Simulation summary

| Compound | Space group | Case | Method | Remark | Result | lab value |
|---|---|---|---|---|---|---|
| GaSe | C2/m | - | r²SCAN+rVV10 | - | average volume per atom 25 Å^3/atom | GaSe (P63/mmc): volume = 24.24 Å³/atom (diffraction) |
| Cd4SSe2Te | #160 | with the lattice vectors of Hg4SSe2Te | DFT (r2SCAN) | - | lowest optical phonon frequency at Γ (imaginary shown as negative) 26.20 cm⁻¹ | - |
| CdHgZn2Se3Te | #1 | - | DFT (LDA) | - | average volume per atom 26 Å^3/atom | - |
| VInAsF6 | #143 | with the lattice vectors of VInSbF6 | N12-SX | - | maximum atom-resolved spin moment 2.681 Bohr magnetons | - |
| MoVS2Se2 | #156 | under an applied pressure of 1 GPa | HSE06+D3(BJ) | doubtful | calculated bandgap energy 0.3 eV | - |
| FrKI2 | #166 | - | vdW-DF2 | without LO-TO splitting | highest phonon wavenumber at q = 0 (without LO–TO splitting) 103 cm⁻¹ | - |
| Cu3AsS4 | P-43m | -2% uniaxial strain along [110] | WC | - | D(E) averaged from about 0.2 eV below to about 0.2 eV above EF 0.337 states/eV per atom | - |
| gallium(III) sulfide | #12 | - | r²SCAN50 | - | calculated smallest valence-to-conduction band gap at the same k-point 5.194 eV | Ga2S3 (Cc): band gap = 3.2 eV |